Calculated properties

Within r2SCAN, Cu3AsSe2S2 (Cmm2) is found to have a N(E) within ~0.4 eV of EF of 0.406 states/eV per atom, a highest Γ-point phonon frequency of the simulation cell of 313.1 cm⁻¹ and a mixing energy relative to Cu3AsS4 and Cu3AsSe4 in the P-43m structure of 6.895 meV atom⁻¹.

Hf4Al2SiGe3 (Cm) was studied in PBEsol, where its N(E) within ~0.4 eV of EF equals 0.388 states/eV per atom, its highest Γ-point phonon frequency of the simulation cell equals 407.5 cm⁻¹ and its mixing energy relative to Hf2AlSi2 and Hf2AlGe2 in the Immm structure equals 3.568 meV atom⁻¹.

Within MS2, AlB2-type MnB2 (-0.75% [1-100] uniaxial strain) is found to have a N(E) within ~0.4 eV of EF of 0.183 states/eV per atom and a maximum local spin moment of 2.770 Bohr magnetons. Experimentally, unstrained MnB2 (P6/mmm) has an ordered moment of 2.6 μB (powder, for Mn, neutron diffraction).

ZrWSi (Pnma) was studied in HISS, where its N(E) within ~0.4 eV of EF equals 0.302 states/eV per atom.

RuAl (P4/mmm) was studied in OFR2, where its N(E) within ~0.4 eV of EF equals 0.763 states/eV per atom.

Within rev-vdW-DF2, La6Zn4AlIn (I4/mmm) is found to have a N(E) within ~0.4 eV of EF of 0.960 states/eV per atom.

Ru4NiPt3P4 (P-43m) was studied in HSE06 (remark: doubtful), where its N(E) within ~0.4 eV of EF equals 0.363 states/eV per atom.

Within r2SCAN, Nb2Co5Rh (I4/mmm) is found to have a N(E) within ~0.4 eV of EF of 0.815 states/eV per atom, a highest Γ-point phonon frequency of the simulation cell of 290.5 cm⁻¹ and a mixing energy relative to NbRh3 and NbCo3 in the Pm-3m structure of 26.99 meV atom⁻¹.

Within HSE06, Pt3Si (C2/m) is found to have a N(E) within ~0.4 eV of EF of 0.196 states/eV per atom.

Hf2ZrNb6Mo3 (Cmmm) was studied in HSE06, where its N(E) within ~0.4 eV of EF equals 0.908 states/eV per atom and its mixing energy relative to HfNb2Mo and ZrNb2Mo in the P4/mmm structure equals 0.601 meV atom⁻¹.

Zr6Ta3Ir2Rh (Cmmm) was studied in r2SCAN, where its N(E) within ~0.4 eV of EF equals 0.837 states/eV per atom.

Within r²SCAN+D3(BJ), NbS2 (P63/mmc) is found to have a N(E) within ~0.4 eV of EF of 0.583 states/eV per atom.